DFT results

tetragonal ordered PbS$_{0.5}$Se$_{0.5}$ (P4/mmm) by HSE03 => theoretical band-gap energy 0.48 eV [measured: PbS0.5Se0.5 (alloy, Fm-3m): band gap = 0.33 eV (300 K)]
monoclinic ordered GeS$_{0.375}$Se$_{0.25}$Te$_{0.375}$ (C2/m), pressure: 6 GPa by PBE0 => theoretical smallest direct gap 0.198 eV
trigonal NbSnS$_4$ (P3m1), in the TiSnS$_4$ lattice by PBE+D3(BJ) => electronic density of states near the Fermi level (within about 0.2 eV) 0.395 states/eV per atom
monoclinic Ga$_2$AlInAsBi$_3$ (Cm) by DFT (PBEsol) => cell volume per atom 30.7 A^3/atom
monoclinic PtNi$_3$ (C2/m) by DFT (PBEsol) => magnetic moment 0.59 Bohr magnetons per atom [measured: Ni0.75Pt0.25 (alloy): saturation moment per atom = 0.44 μB]
tetragonal ZrNbN$_2$ (I4$_1$/amd) by PET-MAD-S 1.6 (machine-learned potential) => ΔE relative to P3m1 -287.3 meV atom⁻¹
monoclinic MgMnS$_2$ (C2/m) by DFT (PBE) => cell volume per atom 17.6 A^3/atom
orthorhombic MgPb$_2$Se$_2$Te (Imm2), +1.5% (010) biaxial strain by DFT (PBEsol) => cell volume per atom 28.5 A^3/atom
ScAlN2 (P-6m2), +1.5% shear strain between [1-100] and [0001] by GW (G0W0 from PBE) => theoretical smallest direct gap 2.722 eV
monoclinic ordered Si$_{2.5}$Ge$_{0.5}$N$_4$ (Pm), (001) biaxial strain, ε$_∥$ = +3%, ε$_⊥$ = 0 by r2SCAN meta-GGA => m$_e$* 0.42 m₀
trigonal La$_5$ScO$_9$ (P3m1) by DFT (PBEsol) (remark: doubtful) => hole eff. mass (directional harmonic avg.) 5.107 m₀
L12 Pt$_3$Fe (Pm$\bar{3}$m) by EAM (force field) => cell volume per atom 13.9 A^3/atom [measured: volume = 14.42 Å³/atom (diffraction)]
AlCu3 (Pmm2), on the lattice of NiCu3 by rSCAN (remark: doubtful) => ⟨v$_F$⟩ 8.433 10⁵ m/s
monoclinic YScIn$_2$N$_4$ (Pm), (001) biaxial strain, ε$_∥$ = +3%, ε$_⊥$ = 0 by r2SCAN meta-GGA => theoretical smallest direct gap 1.410 eV
O1-lithium titanium disulfide by DFT (PBEsol) => electronic density of states near the Fermi level (within about 0.2 eV) 0.487 states/eV per atom, ⟨v$_F$⟩ 3.895 10⁵ m/s
MgGa2GeN4 (I-4), -1.5% biaxial strain in the (110) plane by DFT (PBEsol) (remark: without LO-TO splitting) => highest Γ-point phonon frequency 714 cm^-1
TiVO4 (Cm), +1.2% biaxial strain in the (010) plane by DFT (PBE) => cell volume per atom 12.0 A^3/atom
tetragonal SnGe$_2$ (I4/mmm) by MACE-MPA-0 (machine-learned potential) (remark: doubtful: it relaxed to a cell whose proportions differ from the given one's by over 8%) => ΔE relative to P3m1 179.4 meV atom⁻¹
orthorhombic W$_2$MoSi$_6$ (C222), pressure: 10 GPa by HSE06 hybrid DFT => theoretical smallest direct gap 1.097 eV
orthorhombic ordered Sc$_{0.5}$In$_{0.5}$N (Pmn2$_1$), +2.4% [001] uniaxial strain by DFT-LDA => hole eff. mass (directional harmonic avg.) 1.008 m₀, E(ε) − E(0) 2.060 meV atom⁻¹, longitudinal stress in uniaxial tension (+) or compression (−) 1.996 GPa
cubic CuIn (Pm$\bar{3}$m) by DFT-LDA (remark: doubtful: it includes the strain energy of another functional's geometry) => ΔE relative to P4/mmm 8.26 meV atom⁻¹
rhombohedral bismuth selenide (R$\bar{3}$m) by PET-OMAD-S+D3(BJ) (machine-learned potential) (remark: without LO-TO splitting) => highest Γ-point phonon frequency 184 cm^-1 [measured: highest zone-centre phonon = 177.7 cm⁻¹ (4 K, Raman scattering)]
CdI2-type magnesium iodide, +2.4% (0001) biaxial strain by PBE+D3 (remark: doubtful) => hole eff. mass (directional harmonic avg.) 0.658 m₀, E(ε) − E(0) 7.121 meV atom⁻¹, mean in-plane stress σ$_∥$ (positive = tensile) 1.315 GPa
TiZn (R-3m) by DFT (PBE) => transverse elastic wave velocity in the polycrystal 2.693 km/s, Debye temperature from elastic constants 355.6 K
NiAs-type RhBi by DFT (PBE) => lowest Γ-point phonon frequency excluding acoustic modes (imaginary reported as negative) 95.66 cm^-1
MoSSe (P-6m2), at 3 GPa by PBE+D3(BJ) => lowest Γ-point phonon frequency excluding acoustic modes (imaginary reported as negative) 43.39 cm^-1
orthorhombic Sb$_2$WO$_6$ (Aea2) by AM05 => hole eff. mass (directional harmonic avg.) 1.905 m₀
triclinic CuMnO$_2$ (P$\bar{1}$) by TPSS => m$_e$* 0.88 m₀
LaIr3 (R-3m), at 12 GPa by r2SCAN meta-GGA => cell length a 5.294 angstrom, lattice constant c 26.17 angstrom, ρ 16.84 g cm⁻³, avg. NN distance r$_{NN}$ 2.717 angstrom, distance from lanthanum to the closest atom in its first coordination shell 3.057 angstrom, longest La–neighbour distance in the first coordination sphere 3.670 angstrom [measured: LaIr3 (rhombohedral PuNi3 type, R-3m) at ambient pressure: a = 5.32, c = 26.34 Å (hexagonal setting, diffraction)]
tetragonal LiBeAs (P4/nmm), +0.75% (110) biaxial strain by r2SCAN+D3(BJ) (remark: doubtful: the cell isn't fully relaxed) => theoretical band-gap energy 1.43 eV
Al4PN2Sb (P3m1) by SevenNet-0 (machine-learned potential) => cell volume per atom 15.9 A^3/atom
orthorhombic ordered Hf$_{0.5}$Ti$_{0.5}$N (Pmmn), -1% (001) biaxial strain by DFT (PBEsol) => electronic density of states near the Fermi level (within about 0.2 eV) 0.364 states/eV per atom